[r²SCAN+rVV10] Nd2Mg (Cmcm) (remark: 4f moments left out): maximum on-site magnetic moment = 0.05 μ_B, saturation magnetization = 0.02 T, modulus of the electron spin polarization P(EF) = 0.00 %
[HSE06, without spin-orbit coupling] Cu2S (P43212): computed bandgap of the photodiode absorber = 1.47 eV
[derived from AMSET without the carriers' screening of phonons (r²SCAN's bands fitted to HSE06's, with spin-orbit coupling), and from the phonons' Boltzmann equation (r²SCAN+rVV10)] MgAl2SiN4 (I-42m): peak p-type ZT at 900 K with the lattice thermal conductivity scaled from 300 K = 0.0148
[r²SCAN] TlTaO4 (P2/c), (010) facet: E_surf = 0.64 J/m2
[r²SCAN] FePt5 (Cmmm): mean atomic volume = 14.9 Å³ per atom
[r²SCAN] NiGa5 (I4/mcm), (211) facet, NM calculation: work function φ = 4.35 eV
[r²SCAN] Ta4SiC2 (Cmcm): median-to-maximum ratio of the plasma frequencies along the three principal axes = 0.87, flat-surface solar absorptance = 41 %, luminous transmittance in daylight (10 nm film) = 19 %, −ε′/ε″ (633 nm) = 0.00, R at 633 nm = 56 %, reflectivity difference ΔR between polarisations at λ = 633 nm = 7 points
[r²SCAN+rVV10] Sc3SbTe3 (P21/m): mean atomic volume = 28.6 Å³ per atom
[r²SCAN] Hf3ZrO8 (I-42m): ΔHf = -3.74 eV per atom
[Boltzmann equation in r²SCAN+U] NiTcSb2O6 (C2/c) (remark: without scattering by spins): ratio of maximum to minimum directional lattice thermal conductivity at room temperature from the Boltzmann transport equation with r2SCAN+U = 1.28, lattice thermal conductivity along the least conductive direction at room temperature (BTE, r2SCAN+U) = 4.28 W/mK, average lattice thermal conductivity at room temperature (r2SCAN+U) = 4.76 W/mK
[r²SCAN] Bi24O33(AsO4)2 (P222) (remark: without LO-TO splitting): highest Γ-point phonon frequency = 782 cm^-1
[HSEsol] rhombohedral Al4C3 (R-3m): computed E_gap = 2.12 eV; vs experimental value: band gap 2.3 eV (single crystal, optical absorption)
[HSE06] Cu2CdSiTeSe3 (Cm): mean atomic volume = 24.1 Å³ per atom
[r²SCAN] Nb2Ni3Se8 (Pbam): net magnetization = 0.00 Bohr magnetons per atom
[phonons alone in PBEsol, at 300 K] CaCu5 (P6/mmm): 300 K mean free path of conduction electrons = 18.7 nm
[the Bethe-Salpeter equation (on r²SCAN's bands)] Y4Ga2O9 (P21/c): Bethe-Salpeter binding energy Eb of the first singlet exciton = 0.462 eV, exciton singlet–triplet splitting = 65.0 meV, polarization-maximized oscillator strength of the lowest bright excitonic transition = 1.6 per nm³, total oscillator strength of the lowest bright exciton = 0.55 per nm³, E(first non-dark singlet) − E(S1) = 0.000 meV, energy of the first bright exciton relative to the lowest singlet exciton = 0.000 meV
[r²SCAN] MgTi4O9 (C2/m): volumetric mass density = 4.27 g/cc, E_compound − E_competing phases = 129 meV atom⁻¹, cohesive energy per atom = 6.45 eV per atom
[r²SCAN] Ti3V2Mn3 (Immm): ΔHf = -0.10 eV per atom
[r²SCAN] Zr4GaGe7 (Pmm2): net magnetization = 0.00 Bohr magnetons per atom
[derived from AMSET without the carriers' screening of phonons (r²SCAN's bands fitted to HSE06's, with spin-orbit coupling), and from the phonons' Boltzmann equation (r²SCAN)] chalcopyrite LiInTe2: peak p-type ZT at 600 K with the lattice thermal conductivity scaled from 300 K = 0.22
[DD-RSH-CAM] MgCN2 (R-3m): computed E_gap = 6.73 eV
[Boltzmann equation in r²SCAN+rVV10] Gd2Ni2Cl (P-6m2) (remark: without scattering by electrons or spins; metallic, and in good metals electrons carry most of the heat; the lattice part leaves out scattering by electrons, so may be too high): κph anisotropy ratio (max/min, 300 K, r2SCAN-BTE) = 2.70, lattice thermal conductivity along the least conductive direction at room temperature (BTE, r2SCAN) = 0.70 W/mK, Tr(κL)/3 at room temperature from DFT (r2SCAN) and the Boltzmann transport equation = 1.49 W/mK
[r²SCAN] ScFeGe (P-62m): signed spin polarisation of the current (majority +, minority −) = 0.00 %, smallest principal plasma frequency = 0.51 eV, ħω_p (largest principal component) = 0.76 eV, ρ0λ = 159.6 10⁻¹⁶ Ω m², ρ0λ along the optimal transport axis = 109.2 10⁻¹⁶ Ω m², highest ρλ among the transport axes = 207.6 10⁻¹⁶ Ω m²
[r²SCAN+D4] NO3Cl (P212121): computed E_gap = 3.58 eV
[r²SCAN] Sr2P (R-3m) (remark: the magnetic order is undecided): maximum on-site magnetic moment = 0.07 μ_B, saturation magnetization = 0.07 T, modulus of the electron spin polarization P(EF) = 30 %
[AMSET without the carriers' screening of phonons (r²SCAN's bands fitted to HSE06's, with spin-orbit coupling)] SrAgTeF (P4/nmm): fraction of hole scattering due to polar phonons in the pure crystal at 900 K = 98 %, best-to-worst-axis S²σ ratio at 900 K from AMSET, at the hole concentration that maximises the best-axis S²σ = 54.6, peak thermoelectric power factor (PF) for holes along the most favorable axis calculated with AMSET at 900 K = 8.0 μW/(cm K²), electrical conductivity σ computed with AMSET for 10¹⁹ cm⁻³ hole doping at 900 K = 6 S/cm, μh (p = 10¹⁹ cm⁻³, 900 K, AMSET) = 4 cm²/Vs
[r²SCAN+rVV10] Al(SO4)F (P-1): modulus of rigidity = 49 GPa, Young's modulus = 123 GPa
[Meep, on r²SCAN] HfGaGe (Cmcm): contrast of the reticle's dense line/space pattern = 91.8 %, mask ΔBF between two pitches = 10.0 nm
[HSE06] Ga3AlP4 (I-42m): computed min. direct gap = 2.30 eV
[crystal optics for second-harmonic generation (r²SCAN's bands, shifted to HSE06's gap)] Zr3GeO8 (I-42m): short-wavelength phase-matching limit of the SHG output = 359 nm, optical birefringence at 1064 nm = 0.076, walk-off angle along the optimal phase-matching direction at 1064 nm = 2.2 degrees
[r²SCAN+rVV10] InGeTe3 (R-3): volumetric mass density = 5.93 g/cc, E_compound − E_competing phases = -25 meV atom⁻¹, cohesive energy per atom = 3.09 eV per atom
[r²SCAN] NaCr2Te4 (P2/m): mean atomic volume = 28.8 Å³ per atom